Calculated properties

C₁₆H₈Br₂N₂O₂ (P2₁/c) / HSE06+D3 / calculated Eg 1.65 eV; vs experimental value: C16H8Br2N2O2 (P21/c): optical gap = 1.71 eV (film, 20 nm, UV-vis absorption)